Within AM05, hexagonal Nb4SiC2P (P-6m2, No. 187) is found to have a volume of 13.6 Å^3/atom. CuAu-I-type PdMn (+2% uniaxial deformation along [001]) was studied in r2SCAN, where its volume equals 14.9 Å^3/atom. Measurements on unstrained PdMn (P4/mmm) find a volume of 14.84 Å³/atom (diffraction). Within PBEsol, monoclinic BiTeS (C2/m, No. 12) (+1.2% uniaxial deformation along [010]) is found to have a volume of 30.3 Å^3/atom. Within HSE06, hexagonal PdYP (P63/mmc, No. 194) is found to have a volume of 18.6 Å^3/atom. trigonal ordered ZnS0.75Se0.25 (P3m1, No. 156) was studied in r2SCAN, where its volume equals 20.3 Å^3/atom. Within rVV10, rhombohedral Ga2Bi2STe5 (R3m, No. 160) is found to have a volume of 30.8 Å^3/atom. tetragonal Al2Co3V (P4/mmm, No. 123) (-2.4% uniaxial deformation along [001]) was studied in HSE06 (remark: doubtful), where its volume equals 11.9 Å^3/atom. Within HISS, orthorhombic tungsten diphosphide (Cmc21, No. 36) (under biaxial strain of +2% in the (001) plane) is found to have a volume of 14.8 Å^3/atom. As measured, unstrained WP2 (Cmc21) has a volume of 14.64 Å³/atom (diffraction).